compound  symmetry  system  theory  remark  result  measured
Zr₃Pd  Pm3̄n  -  PBEsol+SOC  -  D(E) averaged from about 0.2 eV below to about 0.2 eV above EF 1.255 states/eV per atom  -
ZnSiAs₂ (zinc silicon arsenide)  R3m  -1% biaxial strain parallel to (112̄0)  HSE12  -  average volume per atom 22 A^3/atom  -
Ta₂WAl₉  Fmmm  -  HSE06 hybrid DFT  doubtful: it includes the strain energy of another functional's geometry  E_f -0.3 eV per atom  -
Al₂P  P3̄m1  -  MS0  -  D(E) averaged from about 0.2 eV below to about 0.2 eV above EF 0.365 states/eV per atom  -
PbGeSi  P1̄  -  WC  -  D(E) averaged from about 0.4 eV below to about 0.4 eV above EF 0.144 states/eV per atom  -
NaGeCl₃  R3c  -  r2SCAN meta-GGA  -  total (electronic + ionic) dielectric constant 5  -
Ba₄C₃F  Pm3̄m  -  r²SCAN-L  -  average volume per atom 24 A^3/atom  -
MgHg3ZnTe5  R3m  -2.4% uniaxial strain along [11-20]  MACE-MPA-0 (machine-learned potential)  -  ΔE vs. the undeformed cell 2.596 meV atom⁻¹; uniaxial stress (+ tensile, − compressive) -0.990 GPa  -
Mn3CrAl2B4  Cm  -  optB88-vdW+SOC  -  calculated VBM–CBM gap 0.0 eV  -
LuAlSi  Cmcm  -  r2SCAN meta-GGA  -  ρ_calc 6.941 g cm⁻³; mean nearest-neighbour distance 2.691 Å; unit-cell parameter a 3.941 Å; b-axis length 9.997 Å; unit cell dimension c 5.587 Å; mean bond length between the Lu site and its 17 nearest neighbours 3.288 Å  a = 3.96, b = 10.049, c = 5.607 Å (295 K, powder X-ray diffraction, on the paper's own axes)
Mg4RhCu  I422  +2.25% shear strain between [110] and [001]  DFT-LDA  -  D(E) averaged from about 0.2 eV below to about 0.2 eV above EF 0.246 states/eV per atom  -
SrMnGe  P4/nmm  uniaxial strain ε = +1% along [001]  DFT (PBEsol)  -  D(E) averaged from about 0.2 eV below to about 0.2 eV above EF 0.671 states/eV per atom; spin polarization P close to the Fermi level -32.28 %; maximum site-projected spin moment 2.296 Bohr magnetons; ΔE vs. the undeformed cell 0.237 meV atom⁻¹; uniaxial stress (+ tensile, − compressive) 0.286 GPa  unstrained SrMnGe (P4/nmm): ordered moment = 3.29 μB (for Mn, at a low temperature, by neutron diffraction)
Na2LiN9  C2/m  -  PBEsol+D3(BJ)-ATM  -  E_f -0.2 eV per atom  -
VRhSb  F4̄3m  under an applied pressure of 2.5 GPa  DFT (PBEsol)  -  lowest optical phonon frequency at Γ (imaginary shown as negative) 208.0 cm^-1  -
PtAuGa  P6₃/mmc  -  HSE06 hybrid DFT  -  calculated VBM–CBM gap 0.0 eV  -
NaLi2AgHfS4  P-42m  -  r²SCAN+D3(BJ)  -  average volume per atom 24 A^3/atom  -
VCrPt₄  Pmmm  [010] axis strained by +3%, remaining dimensions unchanged  DFT (PBEsol)  without LO-TO splitting  highest optical phonon frequency at Γ 226 cm^-1  -
Ti₃ReNi₂  P4/mmm  uniaxial strain ε = +1.5% along [100]  DFT (PBEsol)  -  calculated VBM–CBM gap 0.0 eV  -
ordered PtSi₀.₇₅Ge₀.₂₅  Pm  uniaxial strain ε = -1% along [001]  r2SCAN meta-GGA  without LO-TO splitting  highest optical phonon frequency at Γ 405 cm^-1  -
Ti3Ru  Immm  -  r2SCAN meta-GGA  -  unit-cell parameter a 3.100 Å; b-axis length 4.484 Å; unit cell dimension c 9.023 Å; ρ_calc 6.480 g cm⁻³; mean nearest-neighbour distance 2.612 Å; min. NN distance for Ru 2.575 Å  -
Mg3Sc2Fe  P4/mmm  -  AM05  -  E_f -0.1 eV per atom  -
Ca₂PtSe  R3̄m  -  DFT (PBEsol)  doubtful  mean clamped-ion dielectric constant 10.54; orientationally averaged refractive index in the long-wavelength limit 3.247  -
CsKH2Br4  I422  -  OFR2  -  E_f -1.2 eV per atom  -
Ba2HgSOBr2  Cm  -  DFT (PBEsol)  -  transverse wave speed cT in a polycrystalline solid 1.426 km/s; θD from elastic constants 153.1 K  -
TiTaAuC  R3m  -  PBEsol+DMFT  -  calculated VBM–CBM gap 0.0 eV  -
Ag7Sn  Fm-3m  +1% biaxial strain in the (111) plane  GFN1-xTB (tight binding)  without LO-TO splitting  highest optical phonon frequency at Γ 188 cm^-1  -
K₂Li₄LaAcAs₄  C2/m  +1% biaxial strain parallel to (001)  r2SCAN meta-GGA  -  total (electronic + ionic) dielectric constant 19  -
La₄Sc  R3̄m  under an applied pressure of 2 GPa  HSE06 hybrid DFT  -  average volume per atom 33 A^3/atom  -
Ca₃GeO₅  P4̄3m  -  HSE06 hybrid DFT  -  calculated lowest direct bandgap 4.154 eV; hole effective mass (harmonic mean over directions) 2.090 m_e; shear modulus (VRH average) 31.98 GPa; E_Hill 86.92 GPa; c11 127.8 GPa; c12 90.27 GPa  -
NbWSe4  P2/m  on the lattice of NbWS4  rVV10  without LO-TO splitting  highest optical phonon frequency at Γ 308 cm^-1  -
ordered In₀.₅Ga₀.₅BN₂  I4̄2m  uniaxial strain ε = -0.8% along [001]  PBEsol on HSE06 bands + SOC  -  electron mobility (directional average, 300 K) 568.0 cm²/(V s); longitudinal electron mobility (parallel to stress, 300 K) 580.4 cm²/(V s); electron mobility μe at 300 K averaged over directions normal to the stress axis 561.8 cm²/(V s); directionally averaged hole mobility at 300 K 91.83 cm²/(V s); longitudinal hole mobility μh (along the stress, T = 300 K) 90.81 cm²/(V s); average μh normal to the stress axis at 300 K 92.34 cm²/(V s)  -
CaZnSbH  R3̄m  -  PET-MAD-S 1.6 (machine-learned potential)  without LO-TO splitting  highest optical phonon frequency at Γ 1285 cm^-1  -